Simulation summary

| Crystal | Symmetry | Case | Functional | Remark | Electron affinity [eV] | experimental value |
|---|---|---|---|---|---|---|
| (11-20)-oriented Si2GeSn surface | P3m1 | d_slab = 4.0 Å, hydrogen termination | DFT-PBE | - | 2.60 | - |
| (0001)-oriented beta-Ge3N4 surface | - | 7.8 Å thin film | DFT-PBE | - | 5.23 | - |
| (110)-oriented GeSiO4 surface | C2221 | 10.0 Å thin film | vdW-DF-cx | - | 4.22 | - |
| KI | - | (001) slab, approximately 10 Å thick, with Rb on the outermost K sites | r²SCAN+D4 | - | 0.97 | - |
| alpha-PbO2-type GeO2 | Pbcn | (100) surface, 8.7 Å film | HSE06@PBE | - | 6.34 | - |
| (101)-oriented Bi2O2Te surface | I4/mmm | 11.4 Å thin film | PBE+D4 | - | 3.27 | - |
| WSSe | R3m | freestanding sheet, 2-layer | HSE06@PBE | doubtful | 2.97 | - |
| YCuTe2 | P3m1 | (11-20) surface, 4.3 Å film | DFT (LDA) | - | 3.60 | - |
| (100)-oriented GeTe surface | Pnma | 18.0 Å thin film | DFT-PBE | - | 3.67 | GeTe (R3m): electron affinity 4.2 eV (2e+20 carriers per cm³, from Al-Al2O3-GeTe junction, tunnelling) |
| Bi2Sb4Te9 | Cm | sheet, 2 layers | DFT (LDA) | - | 4.46 | - |
| (010)-oriented CdZnSe2 surface | Cm | 6.2 Å thin film | DFT-PBE | - | 3.81 | - |
| (001)-oriented alpha-cristobalite SiO2 surface | - | 21.1 Å thin film | PBE+D3(BJ) | - | 4.05 | SiO2 (amorphous): electron affinity 0.9 eV (300 K, approximate) |
| CdSe | - | (110) slab, approximately 9 Å thick, with Te on the outermost Se sites | PW91 | - | 3.82 | - |
| (10-11)-oriented GaAlO3 surface | R-3 | 8.1 Å thin film | optB88-vdW | - | 4.66 | - |
| WSeTe | - | freestanding sheet | DFT-PBE | doubtful | 3.93 | - |
| (11-20)-oriented HgZnS2 surface | P3m1 | 7.9 Å thin film | PBEsol+D3(BJ) | - | 4.37 | - |
| (11-20)-oriented wurtzite MgSe surface | P63mc | 6.3 Å thin film | HSE06@PBE | - | 2.96 | - |
| (11-20)-oriented GaAlNAs surface | R3m | 5.3 Å thin film | DFT-PBE | - | 4.23 | - |
| (11-20)-oriented Ga2NP surface | P3m1 | 7.1 Å thin film | DFT-PBEsol | - | 4.34 | - |
| 2H-WS2 | P63/mmc | sheet, 3 layers | r²SCAN+rVV10 | - | 4.06 | WS2 (R3m): electron affinity 3.62 eV (film, 1 layer, inverse photoemission with UPS) |
| (111)-oriented diamond-cubic Ge surface | Fd-3m | d_slab = 13.0 Å, hydrogen termination | DFT-r2SCAN | - | 3.78 | - |
| Y2O3 | Pbcn | (010) surface, 11.6 Å film | DFT-PBE | - | 2.51 | Y2O3 (Ia-3): electron affinity 1.84 eV |
| SnBiSbTe4 | R3m | freestanding sheet, 2-layer | vdW-DF-cx | doubtful | 4.36 | - |
| (11-20)-oriented Ca2NI surface | R-3m | 7.5 Å thin film | DFT (LDA) | - | 2.26 | - |